Ca₄IrO₆ (#167) was studied in r²SCAN (remark: the magnetic order is undecided), where its largest atomic moment equals 0.46 μB, its magnetisation equals 0.08 T, its size of the spin polarisation at Fermi level equals 100 % and its lead of parallel spins over the best other order equals 4 meV per magnetic atom. Measurements on Ca4IrO6 (R-3c) find an ordered moment of 0.42 μB (for Ir, 4 K, neutron powder diffraction).